DFT results

When 2H-SnS2 (P-3m1) (+0.8% biaxial strain in the (10-10) plane) is calculated with BEEF-vdW (remark: without LO-TO splitting), the maximum zone-center phonon frequency (no LO-TO splitting) is 328 cm⁻¹. As measured, unstrained SnS2 (P-3m1) has a highest zone-centre phonon of 339 cm⁻¹ (single crystal, room-temperature far-infrared reflectivity).